Computed values

formula; space group; case; lab value; theory; remark; result
Ag5Co; P4/mmm; -; -; EAM (force field); -; "elastic constant C44 52.60 GPa; isotropic Poisson ratio (VRH) 0.351; isotropic aggregate VP 3.978 km/s; shear sound speed (polycrystalline) 1.906 km/s; θD from the mean sound velocity 252.5 K"
RbO2Cl; Cmcm; using the CsO2Cl cell parameters; -; MS1; -; calculated E_gap 3.3 eV
Mo5Sc; C2/m; P = 6 GPa; -; MACE-MPA-0 (machine-learned potential); without LO-TO splitting; highest-frequency Γ mode without LO–TO splitting 286 cm⁻¹
magnesium sesquicarbide; C2/m; -; -; TASK; -; calculated smallest direct gap 3.151 eV
cubic tin(II) telluride; -; -1% equibiaxial strain in (111); -; PET-OMat-S (machine-learned potential); -; "strain energy per atom 0.849 meV/atom; mean in-plane stress σ∥ (positive = tensile) -0.443 GPa"
In4HgAs4O; R3m; -; -; r2SCAN meta-GGA; -; cell volume per atom 26 A^3/atom
Si4GeSn3; R3m; +2% equibiaxial strain in (0001); -; GGA-PBEsol; -; "DOS within ~0.2 eV of EF 0.158 states/eV per atom; mean in-plane stress σ∥ (positive = tensile) 2.271 GPa"
CdTlAsCl6; P312; -; -; GGA-PBEsol; -; electron effective mass 1.48 mₑ
ilmenite-type zinc metasilicate; R-3; -; ZnSiO3 (C2/c): volume 11.05 Å³/atom (diffraction); r2SCAN meta-GGA; -; cell volume per atom 9 A^3/atom
WMo3SSe7; Pm; -; -; HISS; -; calculated smallest direct gap 1.593 eV
LiSrSb; P-6m2; using the SrLiBi cell parameters; -; HISS+SOC; -; calculated E_gap 0.8 eV
Be2SSe; I-42d; uniaxially strained by -0.8% along [100]; -; HSE06 hybrid DFT; -; calculated smallest direct gap 3.747 eV
YBa2O4; I4/mmm; -; -; SevenNet-0 (machine-learned potential); -; bulk modulus B 82 GPa
Na2Mg2PSb; P4mm; -; -; GGA-PBEsol; -; θD from the mean sound velocity 300.0 K
monoclinic hafnia; P21/c; +1% equibiaxial strain in (010); HfO2 (monoclinic, P21/c): refractive index 2.01 (film, at 550 nm, spectroscopic ellipsometry); HSE06+BSE; -; real part of the complex refractive index at 589 nm with excitonic effects 2.220
RbCsTeF6; P3; +1% biaxial (0001) strain at constant perpendicular cell length; -; DFT-LDA; -; calculated smallest direct gap 4.195 eV
AlGaCa2; R3m; using the Ba2GaAl cell parameters; -; rVV10; -; "DOS within ~0.2 eV of EF 0.491 states/eV per atom; ⟨vF⟩ 3.642 10⁵ m/s"
Al4InN5; R-3m; -; -; r2SCAN meta-GGA; -; "lowest optical phonon frequency at Γ (imaginary shown as negative) 122.3 cm⁻¹; average κL at 300 K 18.37 W m⁻¹ K⁻¹; phonon thermal conductivity κph in the plane normal to c at 300 K 21.50 W m⁻¹ K⁻¹; κph ∥ c at 300 K 12.13 W m⁻¹ K⁻¹; κl,avg (300 K, no isotope scattering) 18.39 W m⁻¹ K⁻¹"
Ag3CoC6P6; P-31m; -; -; r2SCAN meta-GGA; -; mh* (harmonic average over directions) 1.819 mₑ
barium metaplumbate; R3m; -; -; r2SCAN meta-GGA; -; DOS within ~0.2 eV of EF 0.204 states/eV per atom
palmierite-type strontium orthovanadate; -; +3% equibiaxial strain in (10-10); unstrained Sr3V2O8 (R-3m): band gap 3.75 eV (powder, UV-vis diffuse reflectance); LC-ωPBE; -; calculated E_gap 10.7 eV
β-MnNi; -; uniaxially strained by +0.8% along [110]; -; HSE06 hybrid DFT; -; "DOS within ~0.2 eV of EF 0.134 states/eV per atom; near-EF spin polarization 100 %; maximum local spin moment 4.074 μB; strain energy per atom 0.368 meV/atom; uniaxial tensile stress (negative in compression) 1.489 GPa"
Au2PtBa3As3; R32; -; -; HSE06 hybrid DFT; -; cell volume per atom 27 A^3/atom
CuZr6Si2; P-62m; -; -; GGA-PBEsol; -; "lowest optical phonon frequency at Γ (imaginary shown as negative) 116.2 cm⁻¹; ρph(300 K) in the ab plane 122.3 μΩ cm; c-axis electron-phonon resistivity at 300 K 48.63 μΩ cm; electron-phonon coupling constant λ 0.550; average distance an electron travels between collisions at 300 K 2.191 nm"
In4Ni2Y; I4/mmm; -; -; SCAN+rVV10; -; DOS within ~0.2 eV of EF 0.567 states/eV per atom
SrBe2P2; I4/mmm; -; -; GGA-PBEsol; doubtful; "average electronic part of the relative permittivity 11.96; average κL at 300 K 7.117 W m⁻¹ K⁻¹; phonon thermal conductivity κph in the plane normal to c at 300 K 8.057 W m⁻¹ K⁻¹; κph ∥ c at 300 K 5.238 W m⁻¹ K⁻¹; κl,avg (300 K, no isotope scattering) 7.133 W m⁻¹ K⁻¹; zero-frequency electronic refractive index (directional average) 3.459"
Nb5TaN6; P-6; -; -; GGA-PBEsol; -; cell volume per atom 11 A^3/atom
Ti2MoCu; P4/mmm; -; -; HSE06 hybrid DFT; -; E_f -0.1 eV per atom
Ba2IrCu; R3m; at 0.5 GPa; -; HSE03+SOC; doubtful; ⟨vF⟩ 2.464 10⁵ m/s
CdLiCsF6; P312; -; -; PET-MAD-S 1.6 (machine-learned potential); -; E_f -2.1 eV per atom
LaCuBN; P4/nmm; -; -; r2SCAN meta-GGA; without LO-TO splitting; highest-frequency Γ mode without LO–TO splitting 1050 cm⁻¹
HgBa2S2Br2; C2/m; -; -; GGA-PBEsol; -; electron effective mass 0.51 mₑ